compound  space group  case  theory  remark  calculated smallest direct gap [eV]  measured
CsRbBr2F2  I4mm, No. 107  -  r2SCAN+SOC  -  2.743  -
Rb2PdO2  Immm  (010) surface, 9.2 Å film  HSE  -  1.569  -
MgAg2SiS4  I-42m  (100) surface, 8.2 Å film  HSE  -  1.633  -
Cs2UO4 (cesium uranium oxide)  I4/mmm, No. 139  -  HSEsol  -  3.875  -
Sr2CrN3  P-1  (001) surface, 18.1 Å film  TASK  -  1.318  -
Bi2Sb4S4Te5  Cm, No. 8  -  r2SCAN+D3(BJ)  -  0.227  -
KLi2SbSe4 (1 0 0) surface  I-42m, No. 121  d_slab = 7.0 Å  HSE  -  2.769  -
Cd4ZnS5  -  (010) film, about 10 Å thick ({110} on the underlying cubic axes)  HSEsol  -  2.613  -
Ag2AuGaF6  C2/m  (010) surface, 8.5 Å film  HISS  -  4.050  -
SnPt3S4Se4  Cm  sheet, 1 layer  HSE06+D3(BJ)  -  1.880  -
BaPdO3 (barium palladium oxide)  C2/m, No. 12  (0 1 0) surface, d_slab = 5.6 Å  HSE  -  3.365  -
Pb4SnSe2Te3 (1 0 0) surface  I4mm, No. 107  d_slab = 8.9 Å  HSE  -  1.128  -
GeS2 (0 1 0) surface  Fdd2, No. 43  d_slab = 15.0 Å  HSE  -  2.735  -
Hf3S2Se2Te2  C2  -  vdW-DF  -  0.975  -
SrZnO2 (strontium zinc oxide)  Pnma, No. 62  (0 1 0) surface, d_slab = 5.0 Å  HLE16  -  2.358  SrZnO2 (Pnma): band gap = 3.95 eV (nanostructure, optical absorption edge)
LiCaAs  P4/nmm  (001) surface, 13.7 Å film  HSE  -  1.485  -
CsNaSb  I4/mmm  -  HSE  -  0.542  -
Al2TeSe4 (1 0 1) surface  I4/m, No. 87  d_slab = 9.7 Å  HSE  -  2.499  -
MgCd4S3Te2 (1 0 0) surface  I-4m2, No. 119  d_slab = 8.6 Å  GGA-PBEsol  -  1.339  -
SrCaAg2As2 (strontium calcium silver arsenide)  P-3m1, No. 164  (11-20) surface, d_slab = 8.9 Å  GGA-PBEsol  doubtful: the gap is so narrow that the bands may be crossed or inverted  0.036  -
Rb2AsOF5 (1 0 0) surface  I4mm, No. 107  d_slab = 8.9 Å  HSE  -  5.379  -
Zn2CdTe3 (zinc cadmium telluride)  Cmc2_1, No. 36  (1 0 0) surface, d_slab = 13.1 Å  HSE  -  2.517  -
YPdAs (yttrium palladium arsenide)  Pnma, No. 62  (1 0 0) surface, d_slab = 3.5 Å  HSE  -  0.427  -
KAuCl2  P63/mmc  (11-20) surface, 12.4 Å film  HSE  -  4.778  -
Cd5ZnO6  C2/m  (010) surface, 14.7 Å film  HSE  -  0.699  -
K2PdS2 (potassium palladium sulfide)  Immm, No. 71  (1 0 0) surface, d_slab = 7.2 Å  HSE  -  1.624  -
MgAg2TiS4 (magnesium silver titanium sulfide)  I-4, No. 82  -  GGA-PBEsol  -  1.652  -
rutile TiO2 (0 0 1) surface  -  d_slab = 7.4 Å  HSE  -  3.193  bulk TiO2 (rutile, P42/mnm): smallest direct gap = 3.2 eV
SrCaAuN (strontium calcium gold nitride)  Cmcm, No. 63  (1 1 0) surface, d_slab = 10.8 Å  rMS-RPBEl  -  0.321  -
Ga2Al3As5 (gallium aluminum arsenide)  Cm, No. 8  (0 1 0) surface, d_slab = 8.0 Å  HSE03  -  1.906  -
Cs2CuBrCl6 (1 0 0) surface  I4/mmm, No. 139  d_slab = 11.2 Å  HSE  -  1.533  -
Sr2GeO4  Fddd  (010) surface, 10.4 Å film  OFR2  -  2.772  -